Calculated properties

HSEsol gives rhombohedral InGaAl3As5 (space group R3m) (ε_biax = +1.5% in the (0001) plane) a calculated band gap of 0.94 eV. PET-MAD-S 1.6 (machine-learned potential) gives HfTi2Nb2N5 (space group R-3m) (+1.2% uniaxial strain along [11-20]) an energy relative to the unstrained cell of 1.167 meV/atom and a uniaxial stress, positive in tension of 3.004 GPa. LAK gives hexagonal TaMoSe4 (space group P-6m2) a calculated band gap of 0.00 eV. DFT-PBEsol predicts that tetragonal Ga3Al (space group P4/mmm) (remark: doubtful) has a mean Fermi velocity of 11.79 10⁵ m/s. HSE06@PBE gives a sheet of TlBr a calculated smallest direct gap of 3.792 eV. MACE-MPA-0 (machine-learned potential) predicts that Co11Pd3 (space group P3m1) (+2.4% biaxial strain in the (0001) plane) has a volume of 12.4 Å³/atom. DFT-PBEsol predicts that TaMnGe4 (space group C2/m) has a lattice constant a of 8.850 Å, a lattice constant b of 3.317 Å, a lattice constant c of 6.482 Å, a density of 9.861 g/cm³, a mean distance to the nearest neighbour of 2.629 Å and a β of the conventional cell of 111.3 °. PET-MAD-S 1.6 (machine-learned potential) gives cubic BP (ε_biax = +1.6% in the (001) plane) an energy relative to the unstrained cell of 6.527 meV/atom and a mean in-plane stress, positive in tension of 5.568 GPa. MACE-MPA-0 (machine-learned potential) gives cubic ZnCdRh4O8 (space group F-43m) a shear modulus (Hill average) of 41.84 GPa, a Young's modulus (Hill average) of 115.6 GPa, an elastic constant C11 of 203.2 GPa, an elastic constant C12 of 141.8 GPa and an elastic constant C44 of 51.51 GPa. PET-OMat-S (machine-learned potential) predicts that antifluorite Li2S has a volume of 15.4 Å³/atom. In experiments on it, the volume is 15.62 Å³/atom (diffraction). PET-MAD-S 1.6 (machine-learned potential) gives orthorhombic HfTiSi4 (space group Amm2) a volume of 15.1 Å³/atom. PET-OMAD-S (machine-learned potential) gives rhombohedral Ru3WO8 (space group R-3) (ε_biax = +2.4% in the (0001) plane) a volume of 9.8 Å³/atom. DFT-PBEsol gives tetragonal MgSnN2 (space group I-42d) a mean electron mass of 0.13 m_e. DFT-PBEsol gives rhombohedral VRuO3 (space group R32) an energy of formation of -1.63 eV/atom. HSEsol gives tetragonal Ga3As2Sb (space group I-4m2) a calculated smallest direct gap of 0.500 eV. DFT-PBE gives a nanosheet of VSnSe4 (remark: doubtful) a net moment of 0.13 μB/atom. PET-OMat-S (machine-learned potential) predicts that tetragonal CsAgF3 (space group I4/mcm) (ε_biax = -2.4% in the (100) plane) has an energy relative to the unstrained cell of 5.177 meV/atom and a mean in-plane stress, positive in tension of -1.894 GPa. PBE+U gives monoclinic KFeV2O7 (space group P2/c) a largest spin moment on one atom of 4.280 μB. SevenNet-0+D3(BJ) (machine-learned potential) gives trigonal GaAlAs2 (space group P3m1) (ε_biax = +2% in the (0001) plane) a volume of 23.5 Å³/atom. PBE+D3(BJ)+SOC predicts that orthorhombic CdMgBr2I2 (space group Pmm2) has a volume of 35.5 Å³/atom. DFT-PBE predicts that a nanosheet of Zr2S3Se (constrained to the Sn2S3Se lattice) has a calculated smallest direct gap of 0.886 eV. DFT-PBEsol predicts that orthorhombic BaHfTi2O7 (space group Imma) has a calculated smallest direct gap of 2.594 eV. DFT-PBEsol predicts that rhombohedral BAlAsSb (space group R3m) has a mean electron mass of 0.32 m_e. DFT-PBE predicts that monoclinic Co3Pd (space group C2/m) (spin-polarized, FM) has a net moment of 1.35 μB/atom. DFT-PBE gives monoclinic ZrSiO4 (space group P2) a calculated smallest direct gap of 4.938 eV. rigid-ion Morse (force field) gives rhombohedral MgZn4O5 (space group R3m) (ε_biax = -1% in the (10-10) plane) an energy relative to the unstrained cell of 1.249 meV/atom and a mean in-plane stress, positive in tension of -1.709 GPa. DFT-r2SCAN gives orthorhombic Al2O3 (space group Pna21) (ε_biax = -1% in the (001) plane) a volume of 8.9 Å³/atom. When unstrained Al2O3 (Pna21) is measured, the volume is 8.97 Å³/atom (diffraction). RPBE gives monoclinic Hf2Ta3WC6 (space group Cm) (remark: doubtful: it includes the strain energy of another functional's geometry) an energy of formation of -0.62 eV/atom. PET-OMat-S (machine-learned potential) predicts that trigonal GaScBN3 (space group P3m1) has a volume of 10.8 Å³/atom. LAK predicts that tetragonal Pb3SnTi2O9 (space group P4mm) (remark: doubtful: it includes the strain energy of another functional's geometry) has an energy of formation of -2.35 eV/atom. PET-OMat-S (machine-learned potential) gives monoclinic LaAu3GaAl (space group P2/m) a shear modulus (Hill average) of 35.57 GPa, a Young's modulus (Hill average) of 95.09 GPa, a Poisson's ratio (Hill average) of 0.337, a longitudinal speed of sound in a polycrystal of 3.575 km/s, a transverse speed of sound in a polycrystal of 1.775 km/s and an elastic Debye temperature of 217.6 K. PET-OMat-S (machine-learned potential) gives NaCuHgTe2 (space group P-4m2) a volume of 29.5 Å³/atom.